formula	space group	case	functional	remark	result	observed
MnPtO4	P2/c	double counting: following, bands: pbesol, kelvin: 600, wavelength: 633	PBEsol+DMFT at 600 K with no U on the anions	-	energy gap of the paramagnetic state in the DFT+DMFT calculation of optical properties 0.7 eV; DMFT-calculated reflectivity R at λ = 633 nm 34 %; α(633 nm) from DMFT 22.8 per μm; photon energy at α = 5 × 10⁴ cm⁻¹ for an insulator in DMFT 1.1 eV; solar absorptance α_s of the 200 nm insulating film (DMFT) 81 %	-
NiCoO₃	P1̄	double counting: following, bands: r2scan, kelvin: 600, wavelength: 633	r²SCAN+DMFT at 600 K with no U on the anions	as a metal, which may be false	energy gap of the paramagnetic state in the DFT+DMFT calculation of optical properties 0.0 eV; DMFT-calculated reflectivity R at λ = 633 nm 33 %; α(633 nm) from DMFT 33.9 per μm; ratio of DMFT to DFT optical spectral weight up to 0.5 eV 62 %; solar absorptivity of the planar metal surface from dynamical mean-field theory 59 %; DMFT-calculated visible light transmission (VLT) through a 10 nm metal layer 49 %	-
ilmenite-type NiMnO₃	R3̄	double counting: following, bands: r2scan, kelvin: 600, wavelength: 633	r²SCAN+DMFT at 600 K with no U on the anions	-	energy gap of the paramagnetic state in the DFT+DMFT calculation of optical properties 1.8 eV; α(633 nm) from DMFT 4.0 per μm	NiMnO3 (rhombohedral, R-3): band gap 2.2 eV (nanostructure, UV-visible absorption)
MgV₃O₇	Pmmn	double counting: following, bands: r2scan, kelvin: 600, wavelength: 633	r²SCAN+DMFT at 600 K with no U on the anions	-	energy gap of the paramagnetic state in the DFT+DMFT calculation of optical properties 1.4 eV; DMFT-calculated reflectivity R at λ = 633 nm 14 %; α(633 nm) from DMFT 3.9 per μm; photon energy at α = 5 × 10⁴ cm⁻¹ for an insulator in DMFT 2.2 eV; share of incident solar energy absorbed by a 200 nm thin film in DMFT 37 %	-
Bi₃Fe₅O₁₂	R3c	double counting: following, bands: pbesol, kelvin: 600, wavelength: 633	PBEsol+DMFT at 600 K with no U on the anions	-	energy gap of the paramagnetic state in the DFT+DMFT calculation of optical properties 2.3 eV; DMFT-calculated reflectivity R at λ = 633 nm 19 %; α(633 nm) from DMFT 0.0 per μm; photon energy at α = 5 × 10⁴ cm⁻¹ for an insulator in DMFT 2.9 eV; solar absorptance α_s of the 200 nm insulating film (DMFT) 12 %	-
MnVO₄	P1̄	double counting: following, bands: pbesol, kelvin: 600, wavelength: 633	PBEsol+DMFT at 600 K with no U on the anions	-	energy gap of the paramagnetic state in the DFT+DMFT calculation of optical properties 0.8 eV; DMFT-calculated reflectivity R at λ = 633 nm 29 %; α(633 nm) from DMFT 13.7 per μm; photon energy at α = 5 × 10⁴ cm⁻¹ for an insulator in DMFT 1.6 eV; solar absorptance α_s of the 200 nm insulating film (DMFT) 66 %	-
FeVO₄-IV	-	double counting: following, bands: pbesol, kelvin: 600, wavelength: 633	PBEsol+DMFT at 600 K with no U on the anions	-	energy gap of the paramagnetic state in the DFT+DMFT calculation of optical properties 1.3 eV; DMFT-calculated reflectivity R at λ = 633 nm 33 %; α(633 nm) from DMFT 21.7 per μm; photon energy at α = 5 × 10⁴ cm⁻¹ for an insulator in DMFT 1.5 eV; share of incident solar energy absorbed by a 200 nm thin film in DMFT 62 %	FeVO4 (P-1): optical gap 2.1 eV
MnO₂	Pbcn	double counting: following, bands: pbesol, kelvin: 600, wavelength: 633	PBEsol+DMFT at 600 K with no U on the anions	-	energy gap of the paramagnetic state in the DFT+DMFT calculation of optical properties 1.2 eV; DMFT-calculated reflectivity R at λ = 633 nm 33 %; α(633 nm) from DMFT 17.8 per μm; photon energy at α = 5 × 10⁴ cm⁻¹ for an insulator in DMFT 1.4 eV; solar absorptance α_s of the 200 nm insulating film (DMFT) 67 %	MnO2 (β): band gap 0.26 eV (thermal gap from intrinsic conduction, intrinsic conductivity vs temperature)
Ca₂NiSbO₆	P1̄	double counting: following, bands: r2scan, kelvin: 600, wavelength: 633	r²SCAN+DMFT at 600 K with no U on the anions	as a metal, which may be false	energy gap of the paramagnetic state in the DFT+DMFT calculation of optical properties 0.0 eV; DMFT-calculated reflectivity R at λ = 633 nm 27 %; α(633 nm) from DMFT 21.9 per μm; ratio of DMFT to DFT optical spectral weight up to 0.5 eV 22 %; solar absorptivity of the planar metal surface from dynamical mean-field theory 77 %; DMFT-calculated visible light transmission (VLT) through a 10 nm metal layer 58 %	-
NiMn₂GeO₆	R3	double counting: following, bands: r2scan, kelvin: 600, wavelength: 633	r²SCAN+DMFT at 600 K with no U on the anions	-	energy gap of the paramagnetic state in the DFT+DMFT calculation of optical properties 1.9 eV; DMFT-calculated reflectivity R at λ = 633 nm 18 %; α(633 nm) from DMFT 2.2 per μm; photon energy at α = 5 × 10⁴ cm⁻¹ for an insulator in DMFT 2.2 eV; share of incident solar energy absorbed by a 200 nm thin film in DMFT 30 %	-
FeMoO₄	P1̄	double counting: following, bands: pbesol, kelvin: 600, wavelength: 633	PBEsol+DMFT at 600 K with no U on the anions	-	energy gap of the paramagnetic state in the DFT+DMFT calculation of optical properties 1.2 eV; DMFT-calculated reflectivity R at λ = 633 nm 24 %; α(633 nm) from DMFT 5.7 per μm; photon energy at α = 5 × 10⁴ cm⁻¹ for an insulator in DMFT 1.7 eV; share of incident solar energy absorbed by a 200 nm thin film in DMFT 53 %	-
CrMoO₃	R3̄	double counting: following, bands: r2scan, kelvin: 600, wavelength: 633	r²SCAN+DMFT at 600 K with no U on the anions	as a metal, which may be false	energy gap of the paramagnetic state in the DFT+DMFT calculation of optical properties 0.0 eV	-
rutile FeO₂	-	double counting: following, bands: pbesol, kelvin: 600, wavelength: 633	PBEsol+DMFT at 600 K with no U on the anions	-	energy gap of the paramagnetic state in the DFT+DMFT calculation of optical properties 0.5 eV; DMFT-calculated reflectivity R at λ = 633 nm 31 %; α(633 nm) from DMFT 26.8 per μm; photon energy at α = 5 × 10⁴ cm⁻¹ for an insulator in DMFT 0.6 eV; share of incident solar energy absorbed by a 200 nm thin film in DMFT 95 %	-
MgFe2PdO6	R3	double counting: following, bands: pbesol, kelvin: 600, wavelength: 633	PBEsol+DMFT at 600 K with no U on the anions	-	energy gap of the paramagnetic state in the DFT+DMFT calculation of optical properties 0.6 eV; DMFT-calculated reflectivity R at λ = 633 nm 15 %; α(633 nm) from DMFT 3.3 per μm; photon energy at α = 5 × 10⁴ cm⁻¹ for an insulator in DMFT 0.8 eV; share of incident solar energy absorbed by a 200 nm thin film in DMFT 80 %	-